Simulation summary

| crystal | space group | system | measured | functional | remark | result |
|---|---|---|---|---|---|---|
| Tl2PbSnICl5 | No. 47 | - | - | GGA-PBE | - | electron band mass 0.26 m_0 |
| orthorhombic caustic soda | - | P21/m before relaxation | - | r²SCAN | - | energy per atom referenced to the Cmcm structure 0.00 meV/atom |
| Cd5Zn3Te8 | Cm | - | - | GGA-PBE | - | cell volume per atom 33.6 Å³/atom |
| Sn3Si2GeO12 | No. 3 | P = 5 GPa | - | GGA-PBE | without LO-TO splitting | highest phonon wavenumber at q = 0 (without LO–TO splitting) 995 cm^-1 |
| orthorhombic LaScO3 | Pnma | - | band gap 6.0 eV (onset of optical conductivity) | HSE | - | calculated smallest valence-to-conduction band gap at the same k-point 5.830 eV |
| LiNaIn2Se4 | No. 82 | - | - | MACE-MPA-0+D3(BJ) (machine-learned potential) | - | lowest zone-centre optic mode frequency (negative when imaginary) 46.87 cm^-1 |
| hcp Rh | P63/mmc | - | Rh (Fm-3m): bulk modulus 270.4 GPa (298 K, isothermal) | GGA-PBE | - | bulk elastic modulus 252 GPa |
| BiInSe3 | - | 2D slab | - | PBE+rVV10L | - | calculated smallest valence-to-conduction band gap at the same k-point 1.455 eV |
| WGeSi | Cm | -3% uniaxial strain along [010] | - | GGA-PBEsol | - | cell volume per atom 13.9 Å³/atom |
| SnZnSSe | No. 187 | - | - | DFT-LDA | doubtful: it includes the strain energy of another functional's geometry | formation energy from the elements -0.30 eV/atom |
| L12 TiPd3 | No. 221 | - | - | r²SCAN+SOC | doubtful | density of states N(E) averaged over approximately EF ± 0.2 eV 0.315 states/eV per atom |
| bismuth orthoniobate | No. 119 | P = 5 GPa | BiNbO4 (P-1) at ambient pressure: volume 13.55 Å³/atom (diffraction) | r²SCAN | - | cell volume per atom 15.5 Å³/atom |
| Fe3O4 | Fd-3m | - | saturation moment per atom 0.581 μB (inverse spinel (magnetite), 0 K) | GGA-PBEsol | not the ground state | total magnetic moment per atom 0.86 μ_B/atom |
| ordered Si0.5Ge0.5 | No. 156 | - | - | MACE-MPA-0 (machine-learned potential) | - | cell volume per atom 21.8 Å³/atom |
| TaNi3 | Fm-3m | - | - | revPBE | - | density of states N(E) averaged over approximately EF ± 0.2 eV 1.161 states/eV per atom; mean Fermi speed 2.545 10⁵ m/s |
| AgBiO2 | P21/m | - | - | r²SCAN | doubtful: it includes the strain energy of another functional's geometry | energy per atom referenced to the P4mm structure -219.7 meV/atom |